First-principles data

| Compound | Space group | Case | Functional | Result | experiment |
|---|---|---|---|---|---|
| ordered Sn₀.₅Ge₀.₅Te | P4/mmm | (110) slab, 12.2 Å thick layer | DFT (LDA) | ionization energy 4.3 eV | - |
| alpha-SnS | Pnma | two-dimensional crystal, thickness of 2 layers | rVV10 | theoretical band gap 1.2 eV | SnS (Pnma): optical gap = 1.41 eV (film, 4 layers, 1.8 nm, optical absorbance) |